Calculated properties

formula & space group & system & method & remark & result & lab value \\
\hline
EuPt2B & P6_222, No. 180 & - & PBE+U & - & volume 17.5 A^3/atom & - \\
alpha-iron(III) oxide & R-3c, No. 167 & - & PBE & doubtful: the run may have ended in a false, metastable or unconverged electronic or spin state & harmonic mean of the directional hole effective masses 1.118 m_e; largest local magnetic moment (spin contribution) 3.411 Bohr magnetons & ordered moment 4.6 μB (for Fe) \\
NbMoAl10 & R-3, No. 148 & [0001] axis strained by -3%, remaining dimensions unchanged & r2SCAN & - & DOS near EF (about ±0.4 eV) 0.184 states/eV per atom & - \\
Mg6LaPt & Amm2, No. 38 & at 1.5 GPa & PBE & doubtful & electronic DOS g(EF) 0.642 states/eV per atom & - \\